Computed values

Task: estimate the MACE-MPA-0 (machine-learned potential) result for LaPt4In (F-43m).
Answer: volume per atom 19 Å³ per atom

Task: estimate the SevenNet-0 (machine-learned potential) result for tetragonal Ag3SbO4 (P4122).
Answer: volume per atom 15 Å³ per atom

Q: What does r2SCAN give for rhombohedral Ti4Ru (R-3m)?
A: The volume per atom is 16 Å³ per atom.

Task: estimate the rVV10 result for HfZrSnS2Te3Se (Cm).
Answer: volume per atom 29 Å³ per atom

Q: What does r2SCAN give for ScIn3Ti2Zn2N2 (Fmmm)?
A: The volume per atom is 17 Å³ per atom.

Task: estimate the r2SCAN+SOC result for tetragonal LaPdZnGe2 (I-4m2).
Answer: volume per atom 19 Å³ per atom

Task: estimate the r2SCAN+D3(BJ) result for monoclinic Zr2TaSe6 (C2/m).
Answer: volume per atom 25 Å³ per atom

Task: estimate the HSE06 result for monoclinic V2PdAg (C2/m).
Answer: volume per atom 14 Å³ per atom

Q: What does HSE06 give for trigonal ordered In0.5Al0.5P0.75As0.25 (P3m1)?
A: The volume per atom is 24 Å³ per atom.

Task: estimate the HSE06 result for orthorhombic Sc3Au3Zn2Sn (Amm2).
Answer: volume per atom 19 Å³ per atom

Task: estimate the r2SCAN result for monoclinic Sr2SeH2 (C2/m).
Answer: volume per atom 20 Å³ per atom

Q: What does PET-OMat-S (machine-learned potential) give for VCo2Si3 (R3m)?
A: The volume per atom is 13 Å³ per atom.

Q: What does TPSS give for Cs2PdTe2 (C2/m)?
A: The volume per atom is 39 Å³ per atom.

Task: estimate the r2SCAN result for MgGa2Te4 (C2).
Answer: volume per atom 33 Å³ per atom

Q: What does r2SCAN give for orthorhombic HfZr3SiC2 (Cmcm)?
A: The volume per atom is 16 Å³ per atom.

Task: estimate the SevenNet-0 (machine-learned potential) result for orthorhombic SrMg5Pd2 (Immm).
Answer: volume per atom 23 Å³ per atom

Task: estimate the r2SCAN result for La3Au2As4 (C2/m).
Answer: volume per atom 25 Å³ per atom

As measured, SrTeO4 (Pbcn) has a volume of 15.40 Å³/atom (295 K, diffraction).
Q: What does BEEF-vdW give for monoclinic SrTeO4 (P2/c)?
A: The volume per atom is 15 Å³ per atom.

Q: What does vdW-DF-C09 give for tetragonal Ca2MoO5 (I4mm)?
A: The volume per atom is 14 Å³ per atom.

Task: estimate the PET-MAD-S 1.6 (machine-learned potential) result for monoclinic ordered CaAuMg1.5Zn0.5Ga (C2).
Answer: volume per atom 21 Å³ per atom

Q: What does HSE06 give for monoclinic Sr6S5Se (C2/m)?
A: The volume per atom is 28 Å³ per atom.

Q: What does r2SCAN give for orthorhombic LaCo2Ga5 (Immm)?
A: The volume per atom is 17 Å³ per atom.

Task: estimate the r2SCAN result for monoclinic Lu4As2SbBi (P2/m).
Answer: volume per atom 26 Å³ per atom

Task: estimate the PET-MAD-S 1.6 (machine-learned potential) result for triclinic Y2Pt2Sn3 (P-1).
Answer: volume per atom 22 Å³ per atom

Q: What does r2SCAN give for orthorhombic ordered Hf0.75Zr1.25O (Imm2)?
A: The volume per atom is 16 Å³ per atom.

Task: estimate the r2SCAN result for orthorhombic ordered Hf2Se0.5S0.5 (Amm2).
Answer: volume per atom 20 Å³ per atom

Task: estimate the PBEsol result for rhombohedral MgS2 (R-3m).
Answer: volume per atom 20 Å³ per atom

Q: What does MACE-MPA-0 (machine-learned potential) give for tetragonal MoIr3Al2 (P4/mmm)?
A: The volume per atom is 14 Å³ per atom.

Task: estimate the PBEsol result for tetragonal FrTl2Cl3 (I4/mmm).
Answer: volume per atom 36 Å³ per atom

Q: What does TM give for tetragonal Ni6CuAgAl4 (I4/mmm)?
A: The volume per atom is 12 Å³ per atom.

Task: estimate the PBEsol result for monoclinic K2PbSSe (P21/m).
Answer: volume per atom 35 Å³ per atom

Q: What does PET-MAD-S 1.6 (machine-learned potential) give for tetragonal Sc2Rh4ZnGa (P4/mmm)?
A: The volume per atom is 15 Å³ per atom.